{"compound": "BaY₂ZnO₅", "space_group": "Pnma, no. 62", "method": "PBE0", "calculated smallest valence-to-conduction band separation at the same k-point [eV]": 5.48}
{"compound": "rock salt calcium telluride", "system": "based on the r²SCAN-rVV10 crystal structure", "method": "DD-r2SCANH with spin-orbit coupling", "calculated smallest valence-to-conduction band separation at the same k-point [eV]": 3.77}
{"compound": "cesium triborate", "space_group": "P2₁2₁2₁, no. 19", "system": "single point on the r2SCAN geometry", "experiment": "optical gap = 7.42 eV (absorption edge)", "method": "PBE0", "calculated smallest valence-to-conduction band separation at the same k-point [eV]": 8.01}
{"compound": "lithium triniobate", "space_group": "P2₁/c, no. 14", "experiment": "band gap = 3.76 eV (powder, diffuse reflectance)", "method": "HSEsol", "calculated smallest valence-to-conduction band separation at the same k-point [eV]": 4.76}